With rigid-ion Morse (force field), we obtain for BaCaTi₂O₆ (P4mm, #99) (remark: doubtful) a bulk modulus B of 168 GPa. Calculations on NbP (I41md) with PBEsol yield a bulk modulus B of 203 GPa. As measured, it has a bulk modulus of 207 GPa (synchrotron XRD in a diamond anvil cell). Calculations on alpha-GeSe (Pnma, #62) with rev-vdW-DF2 yield a bulk modulus B of 28 GPa. Experiment gives GeSe (Pnma) a bulk modulus of 37.9 GPa. With r2SCAN, we obtain for RbAgF₃ (Pm-3m, #221) (initially I4/mcm) a bulk modulus B of 69 GPa. Calculations on CaCdI4 (P2/m) with PBE+D4 yield a bulk modulus B of 16 GPa. With MEAM (force field), we obtain for MnFeNi6 (P4/mmm) a bulk modulus B of 181 GPa. Calculations on BaF₂ (P-62m, #189) with PET-OMAD-S (machine-learned potential) yield a bulk modulus B of 65 GPa. As measured, BaF2 (Fm-3m) has a bulk modulus of 57.6 GPa. Calculations on Ag2AlGaS4 (I-4) with LDA yield a bulk modulus B of 80 GPa. Calculations on AgNiAsI (R3m) with PET-OMat-S (machine-learned potential) yield a bulk modulus B of 56 GPa. With PET-OMat-S (machine-learned potential), we obtain for AgCu₂Al (Fm-3m, #225) a bulk modulus B of 118 GPa. With MACE-MPA-0+D3(BJ) (machine-learned potential), we obtain for In₄TeSe₂S (P3m1, #156) a bulk modulus B of 25 GPa. Calculations on NiCu (P4/mmm, #123) (using the AuCu cell parameters) with MACE-MPA-0 (machine-learned potential) yield a bulk modulus B of 20 GPa. Calculations on SnPbSi₂O₈ (Pmmm, #47) with MACE-MPA-0 (machine-learned potential) yield a bulk modulus B of 211 GPa. With PBEsol, we obtain for Sc₂GeSiO₇ (Cm, #8) a bulk modulus B of 148 GPa. Calculations on TaNbW2 (Pmmm) with PBEsol yield a bulk modulus B of 263 GPa. With LAK, we obtain for cubic perovskite SrHfO₃ a bulk modulus B of 177 GPa. With SevenNet-0 (machine-learned potential), we obtain for ordered MgSe₀.₇₅Te₀.₂₅ (Cm, #8) a bulk modulus B of 41 GPa. With PBEsol, we obtain for orthorhombic Ba₂SiO₄ (Pnma, #62) a bulk modulus B of 78 GPa. Calculations on NiAs-type AlP with PET-OMAD-S (machine-learned potential) yield a bulk modulus B of 110 GPa. Experiment gives AlP (F-43m) a bulk modulus of 95 GPa. With PET-OMat-S (machine-learned potential), we obtain for Mg8SnSiGe2 (I4/mmm) a bulk modulus B of 45 GPa. Calculations on Ni₇Au (Fm-3m, #225) with PBEsol yield a bulk modulus B of 220 GPa. With SevenNet-0 (machine-learned potential), we obtain for ordered Ge₀.₅Sn₂.₅N₄ (Pm, #6) a bulk modulus B of 100 GPa. With PET-OMAD-S+D3(BJ) (machine-learned potential), we obtain for In2SeS (R3m) a bulk modulus B of 36 GPa. Calculations on PtCoSi2 (Pmn21) with MACE-MPA-0 (machine-learned potential) yield a bulk modulus B of 192 GPa. With PET-OMat-S (machine-learned potential), we obtain for Al6PAs5 (Pm) a bulk modulus B of 70 GPa. Calculations on ordered FeSe₀.₅S₀.₅ (Pmc2₁, #26) with LDA yield a bulk modulus B of 176 GPa. With MACE-MPA-0 (machine-learned potential), we obtain for AuAg2Sn (Amm2) a bulk modulus B of 70 GPa. Calculations on Cu₂Co₃Ni₃ (P4mm, #99) with EAM (force field) yield a bulk modulus B of 168 GPa. Calculations on ordered InSe₀.₇₅S₀.₂₅ (P3m1, #156) with PET-OMat-S+D3(BJ) (machine-learned potential) yield a bulk modulus B of 27 GPa. Calculations on EuAg3 (Fm-3m) with PET-OMat-S (machine-learned potential) yield a bulk modulus B of 50 GPa. With MACE-MPA-0 (machine-learned potential), we obtain for PdTe2 (Pa-3) a bulk modulus B of 57 GPa. Experiment gives PdTe2 (trigonal layered CdI2-type, P-3m1) a bulk modulus of 62.9 GPa (powder, 300 K, high-pressure XRD). With rigid-ion Morse (force field), we obtain for K2NiF4-type Sr₂TiO₄ a bulk modulus B of 118 GPa.